1. PdCo2NiO4 in P2/m: optB88-vdW (remark: doubtful) DOS within ~0.2 eV of EF 0.241 states/eV per atom
2. RhCo in R-3m, -1% axial strain in the [11-20] direction: PBE DOS within ~0.2 eV of EF 1.474 states/eV per atom, average electron speed at the Fermi level 3.475 10⁵ m/s, spin polarisation in the vicinity of the Fermi level -31.13 %, maximum spin magnetic moment on a single atom 1.897 μ_B, E_strain 1.234 meV per atom, uniaxial stress (tension positive) -3.209 GPa
3. Cd3SeTe2 in C2, +3% biaxial strain parallel to (001): PBEsol DOS within ~0.2 eV of EF 0.016 states/eV per atom, E_strain 8.638 meV per atom, ⟨σ∥⟩ (tension positive) 1.589 GPa
4. Ti4WC5 in R-3m, +2% uniaxial deformation along [0001], cell otherwise fixed: rev-vdW-DF2 DOS within ~0.2 eV of EF 0.232 states/eV per atom
5. Cs4Sn3S3 in Fmm2: optB88-vdW (remark: doubtful) DOS within ~0.2 eV of EF 0.317 states/eV per atom
6. niobium dioxide in I41/amd, +1% axial strain in the [110] direction: PBEsol DOS within ~0.2 eV of EF 0.250 states/eV per atom, E_strain 0.818 meV per atom, uniaxial stress (tension positive) 2.384 GPa
7. NiSi in Pmmn: LDA DOS within ~0.2 eV of EF 0.272 states/eV per atom, average electron speed at the Fermi level 5.793 10⁵ m/s
8. HgCdSb in F-43m: LDA DOS within ~0.2 eV of EF 0.526 states/eV per atom, average electron speed at the Fermi level 8.799 10⁵ m/s
9. PdNiGeSi in Pm, +2.4% uniaxial deformation along [100], cell otherwise fixed: optB86b-vdW DOS within ~0.2 eV of EF 0.303 states/eV per atom
10. tantalum carbide in P-6m2, in the unit cell of TaN: LDA DOS within ~0.2 eV of EF 0.711 states/eV per atom, average electron speed at the Fermi level 4.204 10⁵ m/s
11. Cu5AuSn2 in Amm2, -0.5% biaxial strain in the (010) plane: PBEsol DOS within ~0.2 eV of EF 0.260 states/eV per atom
12. HfWN2 in P-6m2: LDA DOS within ~0.2 eV of EF 0.181 states/eV per atom, average electron speed at the Fermi level 2.850 10⁵ m/s
13. Sb4Se2STe3 in Cm, +4.5% biaxial strain parallel to (010): PBEsol (remark: doubtful: the average over energy may be far from the value at the Fermi level itself, and can even change the other way) DOS within ~0.2 eV of EF 0.168 states/eV per atom
14. PtFe in R-3m: revPBE DOS within ~0.2 eV of EF 0.735 states/eV per atom, average electron speed at the Fermi level 4.566 10⁵ m/s, spin polarisation in the vicinity of the Fermi level -50.89 %, maximum spin magnetic moment on a single atom 2.894 μ_B; vs observed: PtFe (CuAuI type, P4/mmm): ordered moment 2.8 μB (for Fe, 300 K, ordered, moment parallel to c, neutron diffraction)
15. Pt2GeSi in Pmn21, +1% biaxial strain in the (010) plane: PBE DOS within ~0.2 eV of EF 0.254 states/eV per atom, E_strain 1.826 meV per atom, ⟨σ∥⟩ (tension positive) 1.913 GPa
16. stannite copper manganese tin sulfide: optB86b-vdW DOS within ~0.2 eV of EF 0.154 states/eV per atom, spin polarisation in the vicinity of the Fermi level 21.07 %, maximum spin magnetic moment on a single atom 3.984 μ_B; vs observed: ordered moment 4.28 μB (single crystal, for Mn, 2 K, single-crystal neutron diffraction)